Formula	Space group	Case	Theory	Remark	Computed band gap [eV]	observed
NbO2F	Cc	-	HSE	-	4.05	NbO2F (alloy, Pm-3m): band gap = 3.1 eV (diffuse reflectance)
Sc3MoN4	P2/c	-	r²SCAN	-	0.48	-
Ti2SnO6	P42/mnm	-	r²SCAN	-	2.05	-
Hf2ZrN4	Cmcm	-	G0W0 with spin-orbit coupling	-	0.69	-
As2Se3	C2/m	-	DD-RSH-CAM with spin-orbit coupling	-	0.94	As2Se3 (amorphous): optical gap = 1.8 eV (300 K, optical absorption)
MgGa2Se4	I-4	-	HSE	-	2.97	band gap = 2.96 eV (defect chalcopyrite-like, tetragonal, powder, 300 K, UV-Vis-NIR diffuse reflectance)
CaZn31O16S16	C2	-	r2SCANh	-	2.48	-
BiInTe	Pnma	-	r2SCANh	-	1.29	-
tetragonal HfO2	-	-	HSE	-	6.37	HfO2 (phase not stated): band gap = 5.55 eV
tetragonal Ruddlesden-Popper Sr3Hf2O7	I4/mmm	-	HSE	-	5.27	-
defect chalcopyrite ZnGa2S4	I-4	-	r2SCAN+rVV10	-	2.95	-
Ta5W3	P4/mmm	-	r2SCAN+rVV10	-	0.00	-
Pr2CuGa3	P3m1	-	r²SCAN	4f levels left out	0.00	-
Li2PbGeO4	I-42m	start: r²SCAN	GW (G0W0@r2SCAN)	-	4.58	-
BaMn2P2	I4/mmm	-	HSE	-	1.03	-
Cs8Au8CrI15Br8	P1	-	HSE	-	0.00	-
Ag8Ir(BC4N4)7(CN)4	P1	-	HSE	-	4.61	-
Gd6Zn23	Fm-3m	-	GGA-PBEsol	-	0.00	-
La6BiSe3	P21/m	-	HSE	-	0.00	-
Hg8Cd3RuTe12	P1	-	r2SCANh	-	0.00	-
hexagonal CaAl2O4	-	-	HSE	-	5.99	-
ordered Cd0.75Zn0.25Se0.0625S0.9375	R3m	-	r2SCANh	-	2.28	-
In17Al18SiP36	Pm	-	r2SCANh	-	0.00	-
Tl2HgSnTe4	I-42m	-	HSE	-	0.76	-
wurtzite MgTe	-	-	HSE	-	3.38	band gap = 3.49 eV (β, wurtzite, direct)
Ba3Hf2O7	I4/mmm	start: r²SCAN	GW (G0W0@r2SCAN)	-	5.69	-
Cu2CdSiSeS3	Cm	-	HSE	-	2.13	-
AgZnInSe3	Cm	-	DD-r2SCANH with spin-orbit coupling	-	1.08	-
KLuO2	R-3m	-	r²SCAN	-	4.24	-
In7IrAs8S32	I-4	-	HSE	-	1.51	-
KAsSe2	Cc	-	DD-RSH-CAM with spin-orbit coupling	-	2.83	-
CsCl-type ScCd	-	no spin	r²SCAN	-	0.00	-